1. Sc3GaO6 (R-3): r2SCAN density 4.39 g/cm³, energy above competing phases 11 meV/atom, cohesive energy 6.60 eV/atom
2. SrCu2Sb2 (P4/nmm): r2SCAN ratio of the second-greatest to the greatest of the three principal plasma energies 1, share of sunlight that a flat surface absorbs 49 %, transmittance of daylight through a film 200 nm thick 0.00 %, plasmonic quality −ε1/ε2 at 555 nm 0.00, reflectance at 555 nm 40 %, contrast of the reflectance between polarisations at 555 nm 15 points
3. RbPbIO6 (P6_322), gap: own, wavelength: 589, thickness: 500: r²SCAN with independent particles and r²SCANh's gap, at 589 nm refractive index at 589 nm, if that lies below the direct gap 1.86, birefringence at 589 nm, if that lies below the direct gap 0.122
4. Zn2SnSiP4 (I-4): r2SCAN shear modulus 50 GPa, Young's modulus 125 GPa
5. Bi3GaS6 (Cmc2_1): HSE06 theoretical least direct gap 2.16 eV, density 5.94 g/cm³, energy above competing phases 37 meV/atom
6. Ca3YTi4O12 (Im-3m): r²SCAN+rVV10 formation energy -3.45 eV per atom
7. CaMnSb2(103) surface (P4/nmm): r2SCAN surface energy 0.58 J/m²
8. SrMg(CO3)2 (R-3): Boltzmann equation in r²SCAN share of the lattice thermal conductivity that is tunnelling between modes at 300 K by the Boltzmann equation in r2SCAN 17.46 %, ratio of the best direction's lattice thermal conductivity to the worst's at 300 K by the Boltzmann equation in r2SCAN 1.33, lattice thermal conductivity in its worst direction at 300 K by the Boltzmann equation in r2SCAN 1.94 W/(m K), mean width of the phonons, as a share of their frequency, at 300 K by the Boltzmann equation in r2SCAN 5.57 %, mean lattice thermal conductivity in r2SCAN at 300 K 2.37 W/(m K)
9. Sc2NiSi (Amm2): r²SCAN+rVV10 theoretical band gap 0.00 eV
10. Mg3MnTe4 (Pmm2), temperature: 300: Boltzmann equation in r²SCAN mean width of the phonons, as a share of their frequency, at 300 K by the Boltzmann equation in r2SCAN 0.91 %, share of the lattice thermal conductivity that is tunnelling between modes at 300 K by the Boltzmann equation in r2SCAN 0.71 %
11. tantalum monoxide (TaO) (Pm-3m): r2SCAN magnetic moment 0.00 μB per atom
12. TlCrSnS4 (Pm): r²SCAN+rVV10 shear modulus 23 GPa, Young's modulus 58 GPa
13. SrGa4O7 (C2/c): r²SCANh volume 14.1 Å³ per atom; vs experimental value: volume = 14.11 Å³/atom (diffraction)
14. Ga2Se5 (C2/m): rev-vdW-DF2 volume 24.9 Å³ per atom
15. AgIn5Se8 (P-42m): Boltzmann equation in r²SCAN+rVV10 share of the lattice thermal conductivity that is tunnelling between modes at 300 K by the Boltzmann equation in r2SCAN 6.27 %, ratio of the best direction's lattice thermal conductivity to the worst's at 300 K by the Boltzmann equation in r2SCAN 2.60, lattice thermal conductivity in its worst direction at 300 K by the Boltzmann equation in r2SCAN 0.90 W/(m K), mean width of the phonons, as a share of their frequency, at 300 K by the Boltzmann equation in r2SCAN 1.98 %, mean lattice thermal conductivity at 300 K by the Boltzmann equation in r2SCAN 1.86 W/(m K)
16. YScSe3 (Pnma): DD-r²SCANH with spin-orbit coupling excess of the least direct gap over the band gap by DD-r2SCANH 0.17 eV